| formula | space group | case | functional | remark | E_vac − E_CBM [eV] | expt. |
|---|---|---|---|---|---|---|
| AgP2VSe6 | #5 | freestanding sheet, layer number N = 1 | PBE | - | 4.93 | - |
| SnHfO4 | #109 | (110) surface, 9.6 Å thin film | r2SCAN | - | 5.16 | - |
| HfSiO4 | #216 | (110) surface, 5.8 Å thin film | HSE06@PBE | - | 2.69 | - |
| Zn2MgS3 | #8 | (010) surface, 17.2 Å thin film | LDA | - | 3.63 | - |
| 1T-HfS2 | P-3m1 | sheet, 1 layer | HSE06@PBE | - | 4.76 | - |
| W2Se3Te | #11 | freestanding sheet, 2 layers thick | LDA | - | 3.49 | - |
| β-PbO | #57 | freestanding sheet, 2 layers thick | HSE03 | - | 2.13 | - |
| MoSSe | Pnma | sheet, 3 layers | LDA | - | 4.36 | - |
| beta-Ge3N4 | - | (0001) surface, 7.8 Å thin film | PBEsol | - | 5.15 | - |
| AlSb | - | (110) surface, 8.7 Å thin film | HSE06@PBE | - | 3.81 | electron affinity = 3.65 eV (single crystal, (110) face, photoelectric threshold minus gap) |
| zinc-blende ZnS | F-43m | (110) surface, 7.7 Å film | PBE | - | 3.67 | electron affinity = 3.8 eV ((110) face, photoemission ionisation energy minus band gap) |
| BiSbTe3 | #10 | freestanding sheet, 2 layers thick | r2SCAN+D4 | - | 4.25 | - |
| rutile GeO2 | - | (001) surface, 8.7 Å thin film | SCAN | - | 6.38 | - |
| Sb2S3 | - | freestanding sheet | PBE | - | 4.27 | - |
| 4H-PbI2 | - | freestanding sheet, 2 layers thick | PBE+D3(BJ) | - | 3.80 | - |
| SnGe4Se2Te3 | #8 | (010) surface, 8.2 Å thin film | HSE06@PBE | - | 3.82 | - |
| GeSiO4 | #14 | (001) surface, 9.4 Å thin film | PBE | - | 4.47 | - |
| KCsBr2 | #164 | (11-20) surface, 7.1 Å thin film | HSE06@PBE | - | 1.35 | - |
| GaBa3N3 | - | slab cut parallel to the (0001) plane, thickness ≈ 8 Å, indices referred to the ordered cell | HSE06 | - | 1.98 | - |
| rock-salt ZnO | #225 | (001) surface, 10.8 Å thin film | PBE+D3(BJ) | - | 4.50 | ZnO (wurtzite, P63mc): electron affinity = 4.35 eV |
| SnO | #31 | freestanding sheet, layer number N = 1 | PBE+D3(BJ) | - | 2.82 | SnO (P4/nmm): electron affinity = 3.8 eV (printed film about 4 nm thick, UPS) |
| Pb3STe2 | #164 | (10-10) surface, 7.8 Å thin film | HSE03 | - | 4.04 | - |
| HgK2O2 | #139 | (100) surface, 3.9 Å thin film | HSE06@PBE | - | 0.82 | - |
| CaF2 | - | (010) film, about 7 Å thick, with Cl for the outermost F | PBE | - | 2.31 | - |
| Ga2TeSe | #160 | freestanding sheet, 4 layers thick | PBEsol+D3 | doubtful | 5.10 | - |
| perovskite MgNaF3 | #62 | (100) surface, 11.0 Å thin film | PBE0@PBE | - | 1.46 | - |
| AgAsO2 | #5 | (001) surface, 18.9 Å thin film | PBE0@PBE | - | 2.24 | - |
| Cd2PCl | P3m1 | (11-20) surface, 8.6 Å film | PBE | - | 4.16 | - |
| 4H-SnS2 | P63mc | sheet, 2 layers | HSEsol | - | 5.16 | SnS2 (P-3m1): electron affinity = 4.16 eV (single crystal, 300 K, slight surface contamination, possible band bending, XPS and IPES) |
| AlBN2 | - | slab cut parallel to the (11-20) plane, ~7 Å thick ({110} of the parent cubic lattice), outermost Al replaced by As | HSE03 | - | 3.19 | - |
| ZnCd3S2Se2 | #160 | (11-20) surface, 4.1 Å thin film | PBE+D3 | - | 3.50 | - |
| In2GaP3 | I-4m2 | (100) surface, 8.2 Å film | PBE+D3(BJ) | - | 3.97 | - |